Calculated properties

At the LDA level, the (112̄0) surface plane of In₂Ga₃P₅ (indium gallium phosphide) (R3m, rhombohedral) (7.9 Å film) shows an electron affinity (EA) of 4.21 eV. According to GGA-PBEsol, Zn2La (Fd-3m) has a N(E) within ~0.4 eV of E_F of 0.624 states/eV per atom. At the LDA level, the (101̄0) surface plane of cadmium monosulfide (P6₃/mmc, hexagonal) (9.9 Å film) shows a calculated VBM–CBM gap of 0.60 eV. In experiments on bulk CdS (P63mc), the band gap is 2.42 eV. According to LDA, the (010) surface plane of intermetallic Na₆ZnSn₂ (C2/m, monoclinic) (8.1 Å film) (remark: doubtful: it includes the strain energy of another functional's geometry) has a specific surface energy of 0.47 J m⁻². At the RPBE level, Li₄Zn₄As₃P (P4̄3m, cubic) shows a calculated VBM–CBM gap of 0.69 eV. According to GGA-PBE, a V(Cu)× center in fcc copper (27-atom cell, from the pure elements) (remark: doubtful: it includes the strain energy of another functional's geometry) has a formation energy E_f of 1.04 eV. As measured, Cu (Fm-3m) has a vacancy formation energy of 1.3 eV (monovacancy formation enthalpy, quenching). According to r²SCAN, AuCu3-type YIn3 (Pm-3m) (remark: doubtful) has an average v_F of 6.911 10⁵ m/s. At the GGA-PBEsol level, GaAl₄P₃Sb₂ (R3m, rhombohedral) shows an E_f of -0.28 eV per atom.